We ran PBEsol on Se2TlY in R-3m and found that its static dielectric constant is 22.2.
When AgCNS in C2/c (+1.5% shear strain between [010] and [100]) is calculated with r2SCAN (remark: doubtful: it relaxed to a cell whose proportions differ from the given one's by over 8%), the static dielectric constant is 10.9.
We ran PBEsol on lead hexafluorozirconate in Fm-3m and found that its static dielectric constant is 9.1.
When CdMgSe2 in P-4m2 is calculated with r2SCAN, the static dielectric constant is 8.2.
We ran r2SCAN on ZrO2 in Pca21 (-0.5% biaxial strain in the (010) plane) and found that its static dielectric constant is 25.3. As measured, unstrained ZrO2 (phase not stated) has a static permittivity of 25.
When HgMoO4 in C2/c is calculated with PBEsol, the static dielectric constant is 12.9.
We ran PBEsol on Cd3Mg2Se2Te4Zn in C2 (remark: doubtful) and found that its static dielectric constant is 10.2.
We ran r2SCAN on Cu3InO6Y2 in C2/m (at 8 GPa) and found that its static dielectric constant is 9.4.
We ran SOGGA on magnesium hexafluorogermanate in Fm-3m (on the lattice of MgTiF6) and found that its static dielectric constant is 5.2.
We ran PBEsol on orthorhombic yttrium indium oxide and found that its static dielectric constant is 37.4. In the lab, YInO3 (P63cm) shows a static permittivity of 10 (295 K, impedance spectroscopy).
We ran PBEsol on AgBr3Na2 in Immm (on the lattice of Na2AgCl3) and found that its static dielectric constant is 6.6.
When ILi2O6Y in R-3 (at 8 GPa) is calculated with r2SCAN, the static dielectric constant is 11.8.